With r²SCAN+rVV10, we obtain for phosphorus in Pa-3, cubic a median of the energy distribution of optical transitions of 3.930 eV.
With DFT-LDA, we obtain for UFe₂Si₂ in I4/mmm, tetragonal ((001) in-plane biaxial strain of +2.25%) (remark: doubtful) a volume of 14.1 Å3/atom.
Calculations on La6SbBi5 in C2/m (-1.5% uniaxial strain along [100]) with DFT (r2SCAN) yield a volume of 36.4 Å3/atom.
Calculations on HgBe₃S₃Te in R3m, rhombohedral with DFT (PBEsol) yield an electronic DOS in a window of about ±0.2 eV centered on the Fermi energy of 0.212 states/eV per atom, an elastic constant C11 of 126.9 GPa, an elastic constant C12 of 50.78 GPa, an elastic constant C13 of 8.56 GPa, an elastic constant C33 of 44.63 GPa and an elastic constant C44 of -7.89 GPa.
Calculations on CaAgBi₂ in P4/nmm, tetragonal with DFT (r2SCAN) (remark: without LO-TO splitting) yield a highest optical phonon frequency at Γ of 156 1/cm.
Calculations on SnSi8C in R3m (-0.8% uniaxial strain along [11-20]) with hybrid DFT (HSE06) yield an electronic DOS in a window of about ±0.2 eV centered on the Fermi energy of 0.092 states/eV per atom, a strain energy of 0.346 meV/atom and a uniaxial normal stress (compression negative) of -0.829 GPa.
Calculations on 1T-niobium diselenide (uniaxial strain ε = +2.4% along [11-20]) with HSE06+D3(BJ) yield a volume of 20.2 Å3/atom. As measured, unstrained NbSe2 (P-6m2) has a volume of 21.56 Å³/atom (diffraction).
With DFT-LDA, we obtain for ZnGeF6 in P-31c (remark: doubtful: it includes the strain energy of another functional's geometry) a heat of formation of -2.60 eV/atom.
With DFT (r2SCAN), we obtain for MnNi₅Cu₂ in I4/mmm, tetragonal a computed band gap of 0.00 eV.
With DFT (PBEsol), we obtain for Ga2AsSb in Amm2 a computed band gap of 0.00 eV. Experimentally, GaAs0.5Sb0.5 (alloy, F-43m) has a band gap of 0.81 eV.
Calculations on lanthanum oxide in Pnma, orthorhombic ((100) in-plane biaxial strain of -1%) with DFT (r2SCAN) yield a volume of 15.6 Å3/atom. As measured, unstrained La2O3 (Ia-3) has a volume of 18.62 Å³/atom (diffraction).
With DFT (PBEsol), we obtain for Cu8Sn3 in C2/m a computed band gap of 0.00 eV.
Calculations on Ti3ZrRu4 in C2/m with HSEsol yield an electronic DOS in a window of about ±0.4 eV centered on the Fermi energy of 0.184 states/eV per atom.
Calculations on CuAu-type copper indium sulfide with PBE0 yield a computed lowest direct bandgap of 1.285 eV and a median of the energy distribution of optical transitions of 6.021 eV. In experiments on CuInS2 (chalcopyrite, I-42d), the band gap is 1.53 eV.
With N12, we obtain for MgIr₂O₆ in P-42₁m, tetragonal a heat of formation of -1.08 eV/atom.
Calculations on Pd₂Ni in P-3m1, trigonal with r²SCAN+rVV10 yield a total magnetic moment per atom of 0.56 Bohr magnetons per atom.
With vdW-DF-cx, we obtain for Nb6MoPd in Fmmm an electronic DOS in a window of about ±0.4 eV centered on the Fermi energy of 0.885 states/eV per atom.
Calculations on Pb4CdSe5 in I4/mmm with MACE-MPA-0 (machine-learned potential) yield a heat of formation of -0.54 eV/atom.
Calculations on Pb₄GaTaO₈ in Cmmm, orthorhombic with DFT (PBEsol) yield a strong-absorption onset (α = 10 μm⁻¹) of 2.763 eV, a reflectance R at λ = 589 nm of 26.90 %, a n(589 nm) of 3.099, an imaginary refractive index (589 nm) of 0.395, a n(193 nm) of 2.058 and an imaginary refractive index (193 nm) of 2.032.
With HSE06+D3, we obtain for C₄H₈N₂O₄ in C2/m, monoclinic (pressurized to 2 GPa) a computed band gap of 4.38 eV.
Calculations on NbVZr₂Ti₄As₄ in Amm2, orthorhombic with HSEsol yield a computed band gap of 0.00 eV.
With r²SCAN-L, we obtain for Sc₅SeS₄ in Immm, orthorhombic (-1.5% strain along [100], no Poisson relaxation) a computed band gap of 0.00 eV.
With rev-vdW-DF2, we obtain for Li₂GeCl₄ in I4/mmm, tetragonal (lattice fixed to that of Li₂GeBr₄) a CBM effective mass of 0.33 mₑ.
With TM, we obtain for Fe₄IrNiSi₂ in P-4m2, tetragonal an electronic DOS in a window of about ±0.2 eV centered on the Fermi energy of 0.635 states/eV per atom, a spin polarisation of the electronic states near the Fermi level of -17.74 % and a maximum atom-resolved spin moment of 2.711 μ_B.
With rVV10, we obtain for C₂H₄N₂S₂ in P2₁/c, monoclinic (pressurized to 1 GPa) a computed lowest direct bandgap of 2.108 eV.
Calculations on Ta4V5 in I4/mmm with DFT (r2SCAN) yield a bulk modulus of 194 GPa.
Calculations on VWTi₂C₄ in R-3m, rhombohedral with SCAN yield an electronic DOS in a window of about ±0.2 eV centered on the Fermi energy of 0.370 states/eV per atom.
With PET-OMat-S+D3(BJ) (machine-learned potential), we obtain for orthorhombic calcium chloride in Pnnm, orthorhombic a volume of 27.3 Å3/atom. When it is measured, the volume is 28.09 Å³/atom (diffraction).
Calculations on C₂₆H₂₆S₂ in P-1, triclinic (pressurized to 3 GPa) with r²SCAN+rVV10 (remark: doubtful) yield a directional harmonic mean hole mass ⟨1/m_h*⟩⁻¹ of 1.236 mₑ.
Calculations on Ni₃Te₄ in R-3m, rhombohedral with vdW-DF2 yield an electronic DOS in a window of about ±0.2 eV centered on the Fermi energy of 0.641 states/eV per atom.
Calculations on MnFeCo₂Ni₄ in Pmm2, orthorhombic with PET-OMat-S (machine-learned potential) yield a lowest zone-center optical phonon frequency (negative if imaginary) of 152.6 1/cm.
Calculations on Y₂PdMn₃Ga₄ in P-4m2, tetragonal with DFT-LDA yield a total magnetic moment per atom of 0.92 Bohr magnetons per atom.